DFT results

Ti<sub>4</sub>ZnN<sub>2</sub> (space group Cmcm, #63) / HSE / theoretical band gap: 0.00 eV
ScNbO4 (space group C2/c) / HSE / theoretical band gap: 4.92 eV; vs measured: ScNbO4 (monoclinic wolframite-type, P2/c): band gap 4.8 eV (powder, UV-vis diffuse reflectance)
Sr<sub>2</sub>CuSi<sub>3</sub> (space group Fmmm, #69) / r²SCAN / theoretical band gap: 0.00 eV
HfMoN2 (space group Pnma) / r²SCAN / theoretical band gap: 0.00 eV
indium vanadate (space group P-1, #2) / HSE / theoretical band gap: 3.69 eV
LiBiO<sub>2</sub> (space group P4/nmm, #129) / HSE / theoretical band gap: 1.42 eV
CsGdMo2O8 (space group Pccm) / HSE / theoretical band gap: 5.07 eV
CaTi<sub>2</sub>O<sub>5</sub> (space group Pmmn, #59) / r²SCANh / theoretical band gap: 4.52 eV
Li3SbS4 (space group Pmn21) / r²SCAN+rVV10 / theoretical band gap: 2.62 eV
In<sub>4</sub>Se<sub>5</sub>S (space group P1, #1) / HSE / theoretical band gap: 1.64 eV
CuC<sub>3</sub>N<sub>3</sub>H<sub>4</sub>Br (space group P-1, #2) / HSE / theoretical band gap: 3.87 eV
Tl2MoO4 (space group C2) / HSE / theoretical band gap: 4.13 eV